Computed values

When TaRh₂ intermetallic (space group Cmmm, #65) is calculated with PBEsol, the volume is 15 Å3/atom.

We ran r2SCAN+D3(BJ) on MgBe7C4 (space group P-43m) and found that its volume is 8 Å3/atom.

We ran r2SCAN+rVV10 on the manganese nickel sulfide MnNiS₄ (space group C2/m, #12) and found that its volume is 17 Å3/atom.

We ran PBEsol on La4Zn3Ga (space group R-3m) and found that its volume is 25 Å3/atom.

When Sr2ScBiO6 (space group R-3) is calculated with MACE-MPA-0 (machine-learned potential), the volume is 14 Å3/atom.

We ran PET-MAD-S 1.6+D3(BJ) (machine-learned potential) on ScSbS₃ (space group P2₁/m, #11) and found that its volume is 23 Å3/atom.

We ran HSE06 on the magnesium molybdenum nitride Mg₃MoN₄ (space group C2/m, #12) and found that its volume is 12 Å3/atom.

When the scandium palladium germanide ScPd₅Ge₂ (space group Immm, #71) is calculated with PBEsol, the volume is 16 Å3/atom.

When V3Nb2Cr2 (space group C2/m) is calculated with PBEsol, the volume is 14 Å3/atom.

When the niobium telluride NbTe₄ (space group P4/mcc, #124) is calculated with PBEsol, the volume is 29 Å3/atom. Measurements on it find a volume of 28.88 Å³/atom (diffraction).

When the hafnium molybdenum nitride HfMoN (space group P4/nmm, #129) is calculated with PBEsol, the volume is 13 Å3/atom.

When the platinum silicide PtSi₂ (space group Pnnm, #58) is calculated with PET-MAD-S 1.6 (machine-learned potential), the volume is 16 Å3/atom.